Calculated properties

[DFT (r2SCAN)] GaAl₁₁Cu₂Ti₂ (space group P1), large pair separation (remark: doubtful: the cells may differ in a second way, such as a distortion that only some of them made, so their differences needn't come from the stated change): pair interaction energy (negative = attractive) = -0.081 eV
[DFT (PBEsol)] HgPtCs₂Br₆ (space group I4/mmm): calculated width of the largest electronic gap close to EF = 0.609 eV, calculated HOMO-LUMO gap = 0.609 eV
[SevenNet-l3i5 (machine-learned potential)] Co₂RuLa (space group R3m): bulk modulus K = 106 GPa
[rev-vdW-DF2] MgIrZn2O6 (space group R3), neutral H interstitial, 40-atom cell, from the pure elements (remark: doubtful: it includes the strain energy of another functional's geometry): formation enthalpy = -0.8 eV
[SG4] Sn₂AuNi₂Sb₂ (space group R-3m), (10-11) face, 7.3 Å thick: near-Fermi-level density of states (DOS, window half-width ≈ 0.2 eV) = 0.470 states/eV per atom
[r2SCAN+D3(BJ)] SnHfGe2O7 (space group C2), Ga substituting for Ge, 16.7% Ga: calculated width of the largest electronic gap close to EF = 1.911 eV, calculated HOMO-LUMO gap = 0.735 eV
[DFT (PBEsol)] Cu₃Zr (space group P6₃/mmc), (0001) face, 4.2 Å thick: calculated bandgap = 0.0 eV
[rVV10] ZrSnSe4 (space group Imm2), sheet, 2 layers: near-Fermi-level density of states (DOS, window half-width ≈ 0.2 eV) = 0.188 states/eV per atom
[DFT (PBEsol)] Sc₅Te₃ (space group P6₃/mcm), Mo incorporated on the Sc sublattice (5-fold site), site fraction 1/20: near-Fermi-level density of states (DOS, window half-width ≈ 0.4 eV) = 0.863 states/eV per atom
[DFT (r2SCAN)] HfVAl2 (space group P4/mmm), neutral V vacancy, 32-atom cell, from the pure elements: formation enthalpy = 1.0 eV
[r2SCAN+D3(BJ)] SbSe (space group C2/m): enthalpy of formation = -0.2 eV atom⁻¹
[hybrid DFT (HSE06)] CoAsO₄ (space group Imma), (110) face, 10.0 Å thick: surface energy σ = 1.0 J/m^2
[DFT (r2SCAN)] InNb₄C₂P (space group P-6m2), (11-20) face, 4.8 Å thick: near-Fermi-level density of states (DOS, window half-width ≈ 0.2 eV) = 0.599 states/eV per atom
[DFT (LDA)] ZnTe (space group R-3m), sheet, 3 layers: VBM depth below vacuum = 5.0 eV; vs experiment: ZnTe (phase not stated): ionisation energy = 5.76 eV (photothreshold)
[DFT (r2SCAN)] In₂AgBa₂ (space group C2/m), Cd incorporated on the In sublattice (3-fold site), site fraction 1/12: near-Fermi-level density of states (DOS, window half-width ≈ 0.4 eV) = 0.548 states/eV per atom
[SOGGA] Sn₃CaSe₄ (space group Cmmm), neutral Sn monovacancy (site 2 of 2), 32-atom simulation cell: calculated HOMO-LUMO gap = 0.000 eV
[DFT (PBEsol)] Sn₆Au₃NiPd₂ (space group C2/m), (100) face, 10.8 Å thick: surface energy σ = 0.9 J/m^2
[hybrid DFT (HSE06)] In4As3Sb (space group P-4m2), S substituting for As (site 2 of 2), 1 in 12 (remark: doubtful: it includes the strain energy of another functional's geometry): substitutional energy = 0.2 eV
[r2SCAN+D3(BJ)] BaH₄O₂Br₂ (space group C2/c), N incorporated on the O sublattice, site fraction 1/16 (remark: doubtful): calculated width of the largest electronic gap close to EF = 3.228 eV
[hybrid DFT (HSE06)] Ir₈Fe₃, thin (100)-oriented layer, ~8 Å thick ({510} of the parent cubic lattice), outermost Ir replaced by Rh: near-Fermi-level density of states (DOS, window half-width ≈ 0.2 eV) = 0.511 states/eV per atom, spin polarization near EF = 0.11 %, largest on-site spin moment = 3.634 Bohr magnetons
[DSH] CsGaS3 (space group P21/c), neutral S vacancy (site 2 of 3), 40-atom cell: calculated width of the largest electronic gap close to EF = 5.066 eV, calculated HOMO-LUMO gap = 5.066 eV; vs experiment: undoped CsGaS3 (P21/c): band gap = 2.78 eV (powder, optical absorption edge)
[DFT (PBEsol)] CaSrNCl (space group R3m), (11-20) face, 3.7 Å thick: VBM depth below vacuum = 2.6 eV
[DFT (r2SCAN)] SrI₂ (strontium diiodide) (space group Pbca), Te incorporated on the I sublattice (3-fold site), site fraction 1/16: calculated width of the largest electronic gap close to EF = 2.898 eV, calculated HOMO-LUMO gap = 0.964 eV
[hybrid DFT (HSE06)] SnZr₄S₈ (space group R-3m), Bi incorporated on the Zr sublattice (site 1 of 2), site fraction 1/8: substitutional energy = 4.0 eV